DFT results

When FeAuBi4 in P2/m, #10 is calculated with optB88-vdW, the magnetic moment per atom is 0.25 μB per atom. We ran GGA-PBEsol on Ti2MnFeIr2Al2 in P-4m2, #115 and found that its magnetic moment per atom is 0.11 μB per atom. We ran GGA-PBEsol on IrCr2PO8 in Cmmm, #65 and found that its magnetic moment per atom is 0.33 μB per atom. When Pd3Fe in P63/mmc, #194 is calculated with WC, the magnetic moment per atom is 1.04 μB per atom. As measured, Pd3Fe (phase not stated) has a saturation moment per atom of 1.09 μB (atomically ordered, extrapolated to 0 K and infinite field, magnetic induction). When LuMn2Si2 in I4/mmm, #139 is calculated with SCAN+rVV10, the magnetic moment per atom is 0.89 μB per atom. When NaCrSe2 in P-3m1, #164 (at 4.5 GPa) is calculated with WC, the magnetic moment per atom is 0.75 μB per atom. In the lab, NaCrSe2 (R-3m) at ambient pressure shows a saturation moment per atom of 0.75 μB (single crystal, in a saturating field, 2 K, SQUID magnetometry). When Ca2OsBiO6 in R-3, #148 (-3% biaxial strain in the (0001) plane) is calculated with HSE12, the magnetic moment per atom is 0.30 μB per atom. We ran r²SCAN on VMoF6 in I4/mmm, #139 and found that its magnetic moment per atom is 0.05 μB per atom. When Gd3NbO7 in C2221 (+4.5% shear strain between [010] and [100]) is calculated with HSE, the magnetic moment per atom is 1.91 μB per atom. When MnFe14Al in Cmmm, #65 (+1.5% uniaxial strain along [001], other dimensions held) is calculated with r²SCAN, the magnetic moment per atom is 2.31 μB per atom. We ran r²SCAN on LaNiO2 in P4/mmm (at 15 GPa) and found that its magnetic moment per atom is 0.23 μB per atom. We ran r²SCAN on CeNiAs2 in P4/nmm, #129 and found that its magnetic moment per atom is 0.06 μB per atom.